MgBeZnSe3 (No. 156), +2.4% shear strain between [1-100] and [0001] / r²SCAN (remark: without LO-TO splitting) / highest zone-center phonon frequency 517 cm⁻¹
Sr2AgCuSe4 (No. 12) / MACE-MPA-0 (machine-learned potential) (remark: without LO-TO splitting) / highest zone-center phonon frequency 233 cm⁻¹
ZnPbSn2P3Sb (No. 1) / GAM (remark: without LO-TO splitting) / highest zone-center phonon frequency 316 cm⁻¹
ordered Sn0.375Si0.625 (No. 121) / GGA-PBEsol (remark: without LO-TO splitting) / highest zone-center phonon frequency 450 cm⁻¹
boron nitride (BN) (No. 42), +1.8% shear strain between [001] and [010] / rVV10 (remark: without LO-TO splitting) / highest zone-center phonon frequency 1323 cm⁻¹ [measured: unstrained BN (hexagonal, AA' stacking, P63/mmc): highest zone-centre phonon = 1367 cm⁻¹ (infrared spectroscopy)]
BaRaCaSeO6 (No. 216) / PBEsol+D3(BJ) (remark: without LO-TO splitting) / highest zone-center phonon frequency 706 cm⁻¹
BaSrMgMoO6 (No. 216), at 10 GPa / r²SCAN (remark: without LO-TO splitting) / highest zone-center phonon frequency 863 cm⁻¹
PSI (No. 12) / r²SCAN+D3(BJ) (remark: without LO-TO splitting) / highest zone-center phonon frequency 487 cm⁻¹
HfMnRu2 (P4/mmm), on the lattice of NbMnRu2 / GGA-PBEsol (remark: without LO-TO splitting) / highest zone-center phonon frequency 261 cm⁻¹
2H-BaNiO3 (P63/mmc), -1.5% biaxial strain in the (10-10) plane / r²SCAN (remark: without LO-TO splitting) / highest zone-center phonon frequency 666 cm⁻¹
ordered Sn0.125Ge0.25Si0.625 (No. 121) / GGA-PBEsol (remark: without LO-TO splitting) / highest zone-center phonon frequency 477 cm⁻¹
Na2InBi (Cmcm) / r²SCAN (remark: without LO-TO splitting) / highest zone-center phonon frequency 172 cm⁻¹